Simulation summary

Calculations on hcp tantalum with PET-OMat-S (machine-learned potential) (remark: without LO-TO splitting) yield a highest-frequency Γ mode without LO–TO splitting of 182 cm⁻¹.
Calculations on Co4GeSi3 (R3) with PBEsol yield a density ρ of 7.427 g/cm³, a mean nearest-neighbor separation of 2.320 angstrom, an a-axis length of 6.271 angstrom, a cell length c of 7.733 angstrom and an average Co-site bond length (13 nearest neighbors) of 2.543 angstrom.
With PBEsol, we obtain for CdHg4S5 (R3m) (-2.4% (0001) biaxial strain) an average volume per atom of 24.6 Å3/atom.
With TPSS, we obtain for Sc2TaNbO8 (P2) (remark: doubtful) a hole effective mass (harmonic mean over directions) of 2.801 m_e.
Calculations on Be2Zn2S3Se (P3m1) with PBEsol yield a density ρ of 3.865 g/cm³, a mean nearest-neighbor separation of 2.204 angstrom, an a-axis length of 3.655 angstrom, a cell length c of 12.03 angstrom and an average Be-site bond length (4 nearest neighbors) of 2.203 angstrom.
Calculations on Fe5Pt3 (Cmmm) (in the unit cell of Fe5Co3) with PBE yield an electronic DOS in a window of about ±0.2 eV centered on the Fermi energy of 0.851 states/eV per atom, a spin polarisation in the vicinity of the Fermi level of -20.78 % and a largest local spin magnetic moment μ_spin of 2.568 μB.
Measurements on AlN (P63mc) at ambient pressure find a volume of 10.43 Å³/atom (diffraction). With PBE, we obtain for wurtzite aluminum nitride (P6_3mc) (P = 9 GPa) an average volume per atom of 10.2 Å3/atom.
With PBE0@PBE, we obtain for CaGa2SnO6 (R-3) (P = 3 GPa) a calculated E_gap of 5.78 eV.